Simulation summary

Compound  Space group  System  Method  Result  observed
β-AgIO3  -  -  r²SCAN+D4  average volume per atom 14.8 Å3/atom  AgIO3 (Pca21): volume 15.94 Å³/atom (diffraction)
Nb3Ru5  Cmmm  -  PBE  formation enthalpy -0.22 eV per atom  -
Pt2SbTe  R-3m  -  r²SCAN+rVV10  magnetization M 0.00 Bohr magnetons per atom  -
WZ InAs  -  -  HSE06  theoretical bandgap energy 0.41 eV  InAs (wurtzite, P63mc): band gap 0.48 eV (nanostructure, 10 K, polarized photocurrent spectroscopy)
NaIrB  P4/nmm  -  r2SCAN  mass density 5.99 g cm⁻³; formation energy with respect to competing phases 79 meV per atom; cohesive energy 5.05 eV per atom; N(EF) 0.31 per eV per atom  -
Cs2KSb  F-43m  -  r²SCAN+rVV10  mass density 4.10 g cm⁻³; formation energy with respect to competing phases 12 meV per atom; cohesive energy 1.89 eV per atom  -
MoCo2Al2Ge3  P-1  -  r2SCAN  net transport spin polarization along the majority-spin direction 70 %; minimum plasma frequency over all directions 1.48 eV; ωp (maximum over directions) 2.01 eV; resistivity–mean free path product 45.5 10⁻¹⁶ Ω m²; (ρλ)_min (best transport axis) 33.8 10⁻¹⁶ Ω m²; product of bulk resistivity and mean free path along the least favourable axis 59.6 10⁻¹⁶ Ω m²  -
K3Ag3As2  R-3m  temperature: 600, bands: hse06, doping: 20  Boltzmann transport at a constant relaxation time (r²SCAN's bands fitted to HSE06's, with spin-orbit coupling)  Seebeck coefficient at 600 K and a hole concentration of 10²⁰ cm⁻³ in the constant relaxation time approximation 247 μV/K; inertial (conductivity) effective mass at 600 K with 10²⁰ holes/cm³ 1.21 m_0; p-type Fermi surface complexity factor Nv*K* at 10²⁰ cm⁻³ and 600 K 1.4; p-type PF_max (600 K, τ = 10 fs) 34.1 μW/(cm K²); doping-optimized p-type power factor along the most favorable axis at 600 K for a 10 fs scattering time 58.3 μW/(cm K²); best-to-worst-axis S²σ ratio at 600 K, at the hole concentration that maximizes the best-axis S²σ 2.4  -
RbAlW2O8  P-3m1  -  time-dependent r²SCAN  main EELS peak energy (TDDFT) 24.8 eV  -
SrTe2O6  P3  -  TASK  theoretical difference between the minimum direct gap and the fundamental gap with the TASK functional 0.22 eV  -
Li2PtSi  P4/nmm  -  r²SCAN, from the optical spectrum  ħω_p (Drude) 5.68 eV  -
InGaTe5  I-4  -  r²SCAN+rVV10  average volume per atom 33.0 Å3/atom  -